Q: What does PET-OMat-S (machine-learned potential) give for Hf$_2$FeSi$_2$ (C2/m)?
A: The G$_H$ is 105.0 GPa, the E$_{Hill}$ is 261.1 GPa, the ν$_{VRH}$ is 0.243, the polycrystalline longitudinal elastic wave velocity v$_l$ is 5.577 km s⁻¹, the polycrystalline transverse sound velocity is 3.248 km s⁻¹ and the elastic Debye temperature θ$_D$ is 428.9 K.

Task: estimate the MACE-MPA-0 (machine-learned potential) result for MgNi4Zn3 (P4/mmm) (on the lattice of MgPd4Zn3).
Answer: elastic constant C$_{44}$ 49.32 GPa, ν$_{VRH}$ 0.295, polycrystalline longitudinal elastic wave velocity v$_l$ 3.433 km s⁻¹, polycrystalline transverse sound velocity 1.852 km s⁻¹ and elastic Debye temperature θ$_D$ 250.6 K

Task: estimate the EAM (force field) result for FePt$_6$Pd (P4/mmm).
Answer: G$_H$ 70.44 GPa, E$_{Hill}$ 195.0 GPa, elastic constant C$_{11}$ 352.3 GPa, elastic constant C$_{12}$ 252.8 GPa, elastic constant C$_{13}$ 246.4 GPa and elastic constant C$_{33}$ 327.8 GPa

Task: estimate the DFT-r2SCAN result for FeH$_3$ (Pm-3m).
Answer: bulk modulus K 224 GPa

Q: What does MN12-SX give for γ′-Pt$_3$Al ((110) in-plane biaxial strain of -0.8%)?
A: The density of states N(E) averaged over approximately E$_F$ ± 0.2 eV is 0.486 states/eV per atom and the avg. Fermi velocity v$_F$ is 5.299 10⁵ m/s.

Q: What does DFT-HSE06 give for scheelite SrWO$_4$ (I4$_1$/a) (uniaxial strain ε = +3% along [110])?
A: The cell length c is 11.90 Å, the density is 6.154 g cm⁻³, the nearest-neighbor distance averaged over all atoms is 1.918 Å, the shortest bond length from O to its first coordination sphere is 1.784 Å, the d$_{max}$ from O to its first coordination shell is 1.788 Å and the mean transverse normal strain is -0.854 %.
In experiments on unstrained SrWO4 (scheelite, I41/a), the density is 6.354 g/cm³. In experiments on unstrained SrWO4 (tetragonal, I41/a), a = 5.4, c = 11.9 Å.

Q: What does SevenNet-0 (machine-learned potential) give for In3Al4As4Bi3 (R3m)?
A: The formation energy is -0.1 eV atom⁻¹.

Task: estimate the r2SCANh result for MnZnF$_4$ (Pnc2) (remark: not the ground state).
Answer: magnetization M 0.8 μB per atom

Q: What does PET-OMAD-S (machine-learned potential) give for ZnInBiTe (R3m)?
A: The formation energy is -0.1 eV atom⁻¹.

Q: What does DFT (LDA) give for CCl$_3$F$_3$Si (C2/m) (pressurized to 2 GPa)?
A: The volume per atom is 17 Å3/atom.
Experimentally, CCl3F3Si (C2/m) at ambient pressure has a volume of 21.24 Å³/atom (diffraction).

Task: estimate the N12-SX result for SnZnSi$_2$O$_6$ (R3).
Answer: E$_{onset}$ (α = 10 μm⁻¹) 4.119 eV, reflectance (589 nm) 9.597 %, index of refraction at 589 nm 1.898, extinction coefficient k at 589 nm 0.000, index of refraction at 193 nm 1.947 and extinction coefficient k at 193 nm 0.841

Task: estimate the DFT-PBEsol result for ordered Ta$_{0.5}$Nb$_{0.5}$Zn$_3$ (P4/mmm) (remark: without LO-TO splitting).
Answer: highest Γ-point phonon frequency 248 cm-1